| compound | space group | case | method | remark | result | measured |
|---|---|---|---|---|---|---|
| zinc-blende GaN | F-43m | at 3 GPa | GGA-PBE | - | static dielectric constant 10.7 | GaN (zincblende, F-43m) at ambient pressure: static permittivity 9.3 |
| CdSn2CuO4 | P4mm | at p = 1 GPa | LAK | doubtful | density of states within about 0.2 eV of the Fermi level 0.113 states/eV per atom | - |
| rock salt CaTe | - | - | HSE06@PBE | - | calculated band gap 2.49 eV | optical gap 4.1 eV |
| CoNiAl2 | Cmmm | +0.5% biaxial strain in the (001) plane | PET-OMat-S (machine-learned potential) | - | volume 11.9 Å³ per atom | - |
| Ba2ZrSnO6 | Fm-3m | under +2.4% shear between [001] and [110] | SevenNet-l3i5 (machine-learned potential) | - | energy relative to the unstrained cell 2.280 meV/atom; shear stress 2.031 GPa | - |
| Sb2Se2Te | - | sheet, +0.8% biaxial strain in its plane | LDA | - | electron effective mass 0.10 electron masses | - |
| Ga8P5As3 | Pm | +1.5% biaxial strain in the (100) plane | PET-OMat-S (machine-learned potential) | - | volume 22.4 Å³ per atom | - |
| Ag3Sb | Pmm2 | +2% uniaxial strain along [001], other dimensions held | GGA-PBEsol | - | density of states within about 0.2 eV of the Fermi level 0.284 states/eV per atom; mean Fermi velocity 9.362 10⁵ m/s; energy relative to the unstrained cell 2.746 meV/atom; uniaxial stress, positive in tension 2.310 GPa | - |
| AgCu2Al | Imm2 | ε_[001] = -1.6%, uniaxial | GGA-PBEsol | - | longest distance from Ag to its first shell of neighbours 2.796 Å; mean transverse strain 0.699 % | - |
| Y2BiAlO6 | Fm-3m | at p = 20 GPa | GGA-PBE | - | volume 12.1 Å³ per atom | - |
| spinel CoRh2O4 | - | biaxial ε_∥ = +2%, (001) plane | mBJ | - | magnetic moment 0.00 μB per atom | - |
| Fe5B2P | I4/mcm | - | rev-vdW-DF2 | - | density of states within about 0.4 eV of the Fermi level 0.971 states/eV per atom; spin polarisation near the Fermi level -39.98 %; largest spin moment on one atom 1.718 μB | ordered moment 1.73 μB (tetragonal, for Fe, magnetization) |
| Al3P2As | P3m1 | - | SevenNet-l3i5 (machine-learned potential) | - | formation energy -0.60 eV per atom | - |
| Pb3Mg3S2Se4 | P4mm | - | r²SCAN | - | calculated band gap 1.32 eV | - |
| ordered Si0.5Ge0.5 | Pmma | - | WC | doubtful: it includes the strain energy of another functional's geometry | energy relative to the I212121 order 1.515 meV/atom | - |
| HfSi4CGe4 | R3m | - | MS2 | doubtful: it includes the strain energy of another functional's geometry | formation energy 0.34 eV per atom | - |
| SrZrGaSb | Amm2 | - | SevenNet-0 (machine-learned potential) | doubtful: it relaxed to a cell whose proportions differ from the given one's by over 8% | volume 28.0 Å³ per atom | - |
| In5NAs4 | I-4m2 | - | PET-OMat-S (machine-learned potential) | - | bulk modulus 56 GPa | - |
| HgInGaTe4 | I-4 | - | PET-OMAD-S (machine-learned potential) | - | formation energy -0.25 eV per atom | - |
| GeSiN2O | Cc | biaxial ε_∥ = -3%, (010) plane | HSE06@PBE | - | calculated smallest direct gap 5.888 eV | - |
| GeC | R3m | - | r²SCAN | - | volume 11.9 Å³ per atom | - |
| ScCu2 | I4/mmm | at p = 10 GPa | PET-OMAD-S (machine-learned potential) | - | lowest optical phonon at the zone centre (negative if imaginary) 192.0 cm⁻¹ | - |
| Zr2SiC3 | Cm | - | GGA-PBE | doubtful: it includes the strain energy of another functional's geometry | formation energy 0.26 eV per atom | - |
| Zr2TiMoN4 | I-4m2 | - | GGA-PBEsol | without LO-TO splitting | highest zone-center phonon 576 cm⁻¹ | - |